{"compound": "orthorhombic GaO", "space_group": "Imm2, #44", "system": "+0.5% uniaxial strain along [010]", "method": "DFT (PBEsol)", "atomic volume [A^3/atom]": 15}
{"compound": "tetragonal Mo₂Co", "space_group": "I4/mcm, #140", "method": "DFT (PBEsol)", "atomic volume [A^3/atom]": 14}
{"compound": "monoclinic Ta₂Nb₂Au", "space_group": "C2/m, #12", "method": "MACE-MPA-0 (machine-learned potential)", "atomic volume [A^3/atom]": 18}
{"compound": "cubic Au₇Co", "space_group": "Fm3̄m, #225", "method": "r2SCAN meta-GGA", "remark": "not the ground state", "atomic volume [A^3/atom]": 17}
{"compound": "tetragonal Ca₂SrHf₂O₇", "space_group": "I4/mmm, #139", "method": "r2SCAN+D3(BJ)", "atomic volume [A^3/atom]": 14}
{"compound": "monoclinic KHS", "space_group": "P2₁/m, #11", "method": "PET-OMat-S (machine-learned potential)", "atomic volume [A^3/atom]": 24}
{"compound": "tetragonal VW", "space_group": "P4/nmm, #129", "method": "optPBE-vdW", "atomic volume [A^3/atom]": 15}
{"compound": "monoclinic Ba₂YAg₅S₆", "space_group": "C2/m, #12", "method": "r2SCAN meta-GGA", "atomic volume [A^3/atom]": 23}
{"compound": "tetragonal PdCo₈", "space_group": "I4/mmm, #139", "method": "r2SCAN+rVV10", "atomic volume [A^3/atom]": 11}
{"compound": "monoclinic Be₂Cd₂ZnHgS₆", "space_group": "Cm, #8", "method": "r2SCAN meta-GGA", "atomic volume [A^3/atom]": 21}
{"compound": "HgGaAlTe2SSe", "space_group": "P1", "method": "SevenNet-l3i5+D3(BJ) (machine-learned potential)", "atomic volume [A^3/atom]": 28}
{"compound": "antiperovskite Sr3SnO", "space_group": "Pm-3m", "system": "-0.8% uniaxial strain along [001]", "method": "MACE-MPA-0+D3(BJ) (machine-learned potential)", "atomic volume [A^3/atom]": 26}
{"compound": "HfPtGe", "space_group": "P-62m", "method": "rev-vdW-DF2", "atomic volume [A^3/atom]": 17}
{"compound": "zinc-blende ZnS", "space_group": "F-43m", "system": "-0.5% biaxial strain in the (111) plane", "lab value": "unstrained ZnS (F-43m): volume 19.78 Å³/atom (diffraction)", "method": "PET-OMat-S (machine-learned potential)", "atomic volume [A^3/atom]": 20}
{"compound": "hexagonal TiSe", "space_group": "P6₃/mmc, #194", "lab value": "volume 17.06 Å³/atom (diffraction)", "method": "DFT (PBEsol)", "atomic volume [A^3/atom]": 16}
{"compound": "tetragonal HfTa₂V₃C₆", "space_group": "P4/mmm, #123", "method": "DFT (PBEsol)", "atomic volume [A^3/atom]": 10}
{"compound": "cubic NaKTe", "space_group": "F4̄3m, #216", "lab value": "NaKTe (Pnma): volume 33.78 Å³/atom (diffraction)", "method": "DFT (PBEsol)", "atomic volume [A^3/atom]": 38}
{"compound": "rhombohedral CaSnSe₂", "space_group": "R3̄m, #166", "method": "PET-OMat-S (machine-learned potential)", "atomic volume [A^3/atom]": 28}
{"compound": "triclinic Hg₂SnGeAsP₃", "space_group": "P1, #1", "method": "PET-MAD-S 1.6 (machine-learned potential)", "atomic volume [A^3/atom]": 25}
{"compound": "orthorhombic Ti", "space_group": "Fddd, #70", "lab value": "Ti (P63/mmc): volume 17.66 Å³/atom (diffraction)", "method": "GFN1-xTB (tight binding)", "remark": "doubtful: it relaxed to a cell whose proportions differ from the given one's by over 8%", "atomic volume [A^3/atom]": 19}
{"compound": "TaRe", "space_group": "Pm-3m", "method": "vdW-DF3-opt2", "atomic volume [A^3/atom]": 16}
{"compound": "rhombohedral Zn₂Si", "space_group": "R3̄m, #166", "method": "r2SCAN+rVV10", "atomic volume [A^3/atom]": 16}
{"compound": "tetragonal Na₂BrCl", "space_group": "P4/mmm, #123", "system": "3 + 3 superlattice", "method": "DFT (PBEsol)", "atomic volume [A^3/atom]": 24}
{"compound": "orthorhombic LaMgZn₂", "space_group": "Amm2, #38", "method": "r2SCAN meta-GGA", "atomic volume [A^3/atom]": 23}